First-principles data

r2SCAN meta-GGA gives tetragonal Pt2PdSn [#123] a density of 15.79 g/cm³, a mean distance to the nearest neighbour of 2.838 Å, a lattice constant a of 4.014 Å, a lattice constant c of 4.018 Å and a mean distance from the Sn site to its 12 nearest neighbours of 2.839 Å. DFT (PBEsol) predicts that trigonal MgCd2F6 [#162] (using the MgZn2F6 cell parameters) has a lowest optical phonon at the zone centre (negative if imaginary) of -90.08 cm⁻¹, a mean electronic relative permittivity of 2.574, a long-wavelength refractive index (mean over directions) of 1.604 and a birefringence (extraordinary less ordinary index) of -0.038. r2SCAN meta-GGA predicts that monoclinic Ba2SrAl2O6 [#12] has a lowest optical phonon at the zone centre (negative if imaginary) of 37.56 cm⁻¹. PET-OMat-S (machine-learned potential) predicts that chalcopyrite ZnGeN2 has an elastic constant C44 of 135.1 GPa, a Poisson's ratio (Hill average) of 0.250, a longitudinal speed of sound in a polycrystal of 6.957 km/s, a transverse speed of sound in a polycrystal of 4.016 km/s and an elastic Debye temperature of 584.4 K. DFT (PBEsol) predicts that orthorhombic LaSc2InN4 [#47] (remark: without LO-TO splitting) has a top optical phonon of 598 cm-1. M08-SO gives AlN [F-43m] (+1.2% shear strain between [001] and [110]) a calculated smallest direct gap of 8.453 eV. Measurements on AlN (F-43m) find a smallest direct gap of 5.93 eV (film, spectroscopic ellipsometry). DFT (PBEsol) predicts that rhombohedral Cs2Sn2O3 [#166] has an elastic Debye temperature of 210.6 K. r2SCAN meta-GGA gives monoclinic MgMnCu4Si2S8 [#6] a calculated band gap of 1.5 eV. SevenNet-l3i5 (machine-learned potential) gives rhombohedral HgBe3S3Te [#160] a lowest optical phonon at the zone centre (negative if imaginary) of 15.84 cm⁻¹. HSE06 hybrid DFT predicts that Rb2CsKAg4S4 [C2/m] has a shortest distance from S to its first shell of neighbours of 2.519 Å and a longest distance from S to its first shell of neighbours of 2.563 Å. DFT-LDA predicts that AlBAs2 [P-4m2] (-2% biaxial strain in the (100) plane) has a calculated smallest direct gap of 0.276 eV. evGW@r2SCAN predicts that tetragonal AlTaO4 [#88] has a calculated smallest direct gap of 6.142 eV.